Simulation summary

Within MACE-MPA-0 (machine-learned potential), cubic SrF2 [Fm-3m] (+1% biaxial strain in the (001) plane) is found to have a volume of 17.2 Å³ per atom. In experiments on unstrained SrF2 (Fm-3m), the volume is 15.54 Å³/atom (diffraction). Within GGA-PBE, hexagonal lanthanum sesquioxide (uniaxially strained by -1% along [0001]) is found to have a volume of 16.5 Å³ per atom. Measurements on unstrained La2O3 (Ia-3) find a volume of 18.62 Å³/atom (diffraction). O1 S1 Sn1 [P213] (uniaxially strained by +3% along [110]) was studied in LDA, where its volume equals 15.4 Å³ per atom. Within PET-OMat-S (machine-learned potential), Cr1 Mo7 N8 [Cm] is found to have a volume of 9.9 Å³ per atom. Within SevenNet-0 (machine-learned potential), body-centered cubic elemental magnesium is found to have a volume of 22.8 Å³ per atom. Experimentally, Mg (P63/mmc) has a volume of 23.79 Å³/atom (diffraction). Within GGA-PBEsol, calcium carbodiimide [R-3m] is found to have a volume of 14.3 Å³ per atom. Experiment gives it a volume of 14.54 Å³/atom (diffraction). Within SevenNet-0 (machine-learned potential), lutetium scandium oxide [P2/m] is found to have a volume of 12.0 Å³ per atom. InGaNAs [P3m1] was studied in r²SCAN, where its volume equals 19.0 Å³ per atom. hexagonal molybdenum monophosphide ((0001) in-plane biaxial strain of -1.2%) was studied in optB88-vdW, where its volume equals 14.6 Å³ per atom. As measured, unstrained MoP (P-6m2) has a volume of 14.35 Å³/atom (diffraction). Ga2 N5 Y3 [R-3m] was studied in GGA-PBE, where its volume equals 12.8 Å³ per atom. zinc silicon nitride [R3m] ((0001) in-plane biaxial strain of +1.6%) was studied in PET-MAD-S 1.6+D3(BJ) (machine-learned potential), where its volume equals 10.6 Å³ per atom. Within GGA-PBEsol, Hg1 Mg1 S2 [P-4m2] is found to have a volume of 23.9 Å³ per atom. Zr3HfO8 [P4/mmm] was studied in r²SCAN, where its volume equals 10.9 Å³ per atom. Within GFN1-xTB (tight binding), Nb1 S4 W1 [P-6m2] is found to have a volume of 16.8 Å³ per atom. Cu1 O3 Ta1 [R-3c] was studied in MACE-MPA-0 (machine-learned potential), where its volume equals 11.4 Å³ per atom. Within GGA-PBE, yttrium monotelluride [P-6m2] ((0001) in-plane biaxial strain of +0.75%) is found to have a volume of 29.7 Å³ per atom. In experiments on unstrained YTe (Fm-3m), the volume is 28.30 Å³/atom (diffraction).